Computed values

Experimentally, Al4C3 (R-3m) has a volume of 11.42 Å³/atom (diffraction). Calculations on rhombohedral aluminium carbide (R-3m) with GGA-PBE yield a V/N of 11.7 Å^3/atom.
Calculations on tetragonal Al2PtIr (P4/mmm) with GGA-PBE yield a V/N of 14.3 Å^3/atom.
Calculations on rhombohedral NbTaK2O6 (R3m) with MACE-MPA-0 (machine-learned potential) yield a V/N of 13.4 Å^3/atom.
With GGA-PBEsol, we obtain for In3ScO6 (R3) a V/N of 12.4 Å^3/atom.